DFT results

| Crystal | Symmetry | System | Functional | Remark | Result | measured |
|---|---|---|---|---|---|---|
| AlScGe | P-62m, no. 189 | - | OFR2 | - | V/N 18 Å³/atom | - |
| SnPb2SiO8 | C2/m | - | B3LYP | - | calculated VBM–CBM gap 1.5 eV | - |
| ZnSbSe2S | P-1, no. 2 | - | rVV10 | - | V/N 25 Å³/atom | - |
| SnAuCu | I4/mmm, no. 139 | under uniaxial strain of +3% in the [110] direction | r²SCAN+SOC | - | DOS within ~0.2 eV of EF 0.293 states/eV per atom; ΔE vs. the undeformed cell 3.619 meV/atom; σ (uniaxial, tension positive) 1.751 GPa | - |
| Pb3CGe2 | I-4m2, no. 119 | - | r²SCAN-L | - | heat of formation 0.7 eV per atom | - |
| calcium peroxide | Pna2_1, no. 33 | - | HSE06+BSE | - | binding energy of the first direct exciton 2.583 eV; EX (lowest bright state) 5.140 eV; n_BSE(589 nm) 1.865 | CaO2 (tetragonal, I4/mmm): refractive index 1.895 (at 589 nm) |
| Li2NaSb | Fm-3m, no. 225 | - | SevenNet-l3i5 (machine-learned potential) | without LO-TO splitting | maximum zone-center phonon frequency (no LO-TO splitting) 250 cm⁻¹ | - |
| Zr2InAl | Cmmm | - | HSE06 | doubtful: it includes the strain energy of another functional's geometry | heat of formation -0.4 eV per atom | - |
| ordered In0.4Al0.6P | I-4m2, no. 119 | - | r²SCAN0 | - | calculated VBM–CBM gap 3.2 eV | - |
| Sn3PtS4Se2Te2 | P1 | - | rVV10 | - | mh* (harmonic average over directions) 0.235 m0; arithmetic mean of the Voigt and Reuss shear moduli 18.18 GPa; aggregate Young's modulus Y (VRH) 46.84 GPa; highest phonon frequency at q = 0 for the cell used in the calculation 270.8 cm⁻¹; enthalpy of mixing ΔH_mix from the Cm end members Pt2S2SeTe and Sn2S2SeTe -35.17 meV/atom; Poisson's ratio from the Hill-averaged bulk and shear moduli 0.288 | - |
| niobium oxyphosphate | P4/nmm, no. 129 | - | r2SCAN | - | heat of formation -2.7 eV per atom | - |
| InGaBAlP4 | Pm | -3.6% uniaxial strain along [001], other dimensions held | PBEsol | - | ΔE vs. the undeformed cell 14.74 meV/atom; σ (uniaxial, tension positive) -7.015 GPa | - |
| Bi2Te2Se | Cm, no. 8 | - | r²SCAN+D3(BJ) | - | heat of formation -0.3 eV per atom | Bi2Te2Se (R-3m): formation enthalpy -102 kJ/mol (at 298 K, by electromotive force measurements) |
| A15 tungsten | - | -0.75% biaxial strain parallel to (001) | spline MEAM (force field) | - | V/N 16 Å³/atom | unstrained W (Pm-3n): volume 16.42 Å³/atom (diffraction) |
| YNi2B2C | I4/mmm | +2.4% biaxial strain in the (100) plane, other dimensions held | r2SCAN | - | intrinsic resistivity at 300 K 46 μΩ-cm | unstrained YNi2B2C (I4/mmm): resistivity 36 μΩ cm (single crystal, 300 K) |
| ordered Si0.5Sn0.5 | R-3m, no. 166 | under uniaxial strain of -0.5% in the [0001] direction | r2SCAN | - | lattice parameter a 4.213 Å; cell parameter along the c axis 21.09 Å; ρ 4.511 g/cc; ⟨dNN⟩ 2.550 Å; shortest center-to-vertex distance in the Si coordination polyhedron 2.517 Å; longest Si bond length in the first coordination shell 2.584 Å | - |
| CaLaPd2As2 | P-3m1 | - | vdW-DF-cx | - | DOS within ~0.2 eV of EF 0.405 states/eV per atom | - |
| Zr3Sn | Pm-3m | - | PBEsol | - | DOS within ~0.2 eV of EF 1.259 states/eV per atom; mean magnitude of the group velocity on the Fermi surface 3.124 10⁵ m/s; isotropically averaged Drude plasma energy 4.509 eV; ρ × λ (directional average) 9.280 10⁻¹⁶ Ω m² | - |
| InGaAl3Sb5 | R3m | - | HSE06 | - | calculated VBM–CBM gap 0.8 eV | - |
| In2AgPS2 | I-4m2, no. 119 | - | GW (G0W0@r²SCAN) | - | calculated direct gap Eg,dir 1.023 eV | - |
| Ga3In2P4Sb | Cm, no. 8 | - | PBEsol+D3(BJ) | doubtful: it includes the strain energy of another functional's geometry | enthalpy of mixing ΔH_mix from the Cm end members In5P4Sb and Ga5P4Sb 8.564 meV/atom | - |
| ruthenium | Fmm2, no. 42 | - | r2SCAN | - | calculated VBM–CBM gap 0.0 eV | Ru (phase not stated): band gap 0 eV (a metal, no gap) |
| ScBa2TaO6 | Amm2 | - | r2SCAN | doubtful: two programs disagree under PBEsol | calculated direct gap Eg,dir 2.030 eV | ScBa2TaO6 (Fm-3m): band gap 4.66 eV (powder, diffuse reflectance) |
| BiLi2Rb | Fm-3m, no. 225 | - | PBEsol | - | incompressibility 22 GPa | - |
| Zn4CuHf | P6/mmm, no. 191 | - | MACE-MPA-0 (machine-learned potential) | without LO-TO splitting | maximum zone-center phonon frequency (no LO-TO splitting) 228 cm⁻¹ | - |
| L12 Ir3Ti | - | 5 GPa | vdW-DF2 | - | V/N 15 Å³/atom | Ir3Ti (Pm-3m) at ambient pressure: volume 14.21 Å³/atom (diffraction) |
| niobium monoxide | Pm-3m, no. 221 | under uniaxial strain of +0.5% in the [111] direction | PBEsol | - | product of resistivity and electron mean free path along the c direction 10.20 10⁻¹⁶ Ω m²; ΔE vs. the undeformed cell 0.287 meV/atom; σ (uniaxial, tension positive) 1.497 GPa | - |
| ordered Mg0.5Zn0.5O | R-3m, no. 166 | under uniaxial strain of +0.8% in the [0001] direction | LDA | - | ΔE vs. the undeformed cell 0.551 meV/atom; σ (uniaxial, tension positive) 2.427 GPa | - |
| ScHfRuFe | F-43m | - | MACE-MPA-0 (machine-learned potential) | - | V/N 16 Å³/atom | - |
| NbRu3Co2 | P-6m2 | - | rMS-RPBEl | - | heat of formation 0.2 eV per atom | - |
| As2O3 | R3m | - | r²SCAN+D3(BJ) | - | calculated VBM–CBM gap 3.5 eV | As2O3 (phase not stated): band gap 4.0 eV |
| chalcopyrite magnesium silicon phosphide | - | - | MS-PBEl | - | calculated VBM–CBM gap 1.7 eV | band gap 2.2 eV |